First-principles data

D0a NbNi3, under biaxial strain of -1.6% in the (010) plane / DFT-PBEsol / volume per atom 11.7 Å³ per atom; vs experiment: unstrained NbNi3 (Pmmn): volume = 12.32 Å³/atom (diffraction)
Co2Al2Si (P-3m1), under uniaxial strain of -1% in the [0001] direction / MACE-MPA-0 (machine-learned potential) / elastic strain energy 1.181 meV/atom / σ (uniaxial, tension positive) -2.948 GPa
NbTi (Cmmm), at the lattice parameters of NbAl / DFT-r2SCAN / DOS within ~0.2 eV of EF 1.551 states/eV per atom / average electron speed at the Fermi level 3.759 10⁵ m/s / unscreened plasma energy averaged over polarisation directions 6.767 eV / direction-averaged ρλ 4.936 10⁻¹⁶ Ω m²
Ni2Si (P-62m) / MS2 (remark: doubtful: it includes the strain energy of another functional's geometry) / ΔEf -0.46 eV atom⁻¹; vs experiment: Ni2Si (δ, orthorhombic, Pnma): formation enthalpy = -33.6 kcal/mol
AuReO4 (I-4) / mBEEF / volume per atom 19.9 Å³ per atom
HfPtCuIn (F-43m) / DFT-r2SCAN / DOS within ~0.2 eV of EF 0.338 states/eV per atom / average electron speed at the Fermi level 4.896 10⁵ m/s / G_Hill 41.27 GPa / Young's modulus (Voigt–Reuss–Hill average) 114.3 GPa / elastic stiffness constant C11 184.0 GPa / elastic stiffness constant C12 154.6 GPa
SrSi2 (P-3m1) / TM / DOS within ~0.4 eV of EF 0.264 states/eV per atom
Hf2TiSnS4Se4 (C2/m) / r²SCAN+D3(BJ) / volume per atom 23.1 Å³ per atom
Ba4CuZn (P4/mmm) / DFT-PBEsol / (ρλ)_ab 14.01 10⁻¹⁶ Ω m² / c-axis resistivity–mean free path product 27.45 10⁻¹⁶ Ω m² / Poisson's ratio (Hill) 0.236 / polycrystalline P-wave velocity 2.510 km/s / transverse elastic wave velocity in the polycrystal 1.475 km/s / ΘD (elastic) 144.1 K
BaHfP2 (C2/m) / r²SCAN+D3(BJ)+SOC / DOS within ~0.4 eV of EF 0.156 states/eV per atom
MgHg2Te3 (P3m1) / DFT-HSE06 / calculated Eg^dir 0.586 eV / directional harmonic mean hole mass ⟨1/mh*⟩⁻¹ 0.121 mₑ
ordered Si0.5Ge0.5 (R-3m), under biaxial strain of -0.75% in the (0001) plane / v2-sregTM / calculated band-gap energy 0.43 eV; vs experiment: Si0.5Ge0.5 (alloy, amorphous): optical gap = 1.43 eV (film, hydrogenated a-Si,Ge:H, about 50 at.% Ge, magnetron sputtered, Tauc plot)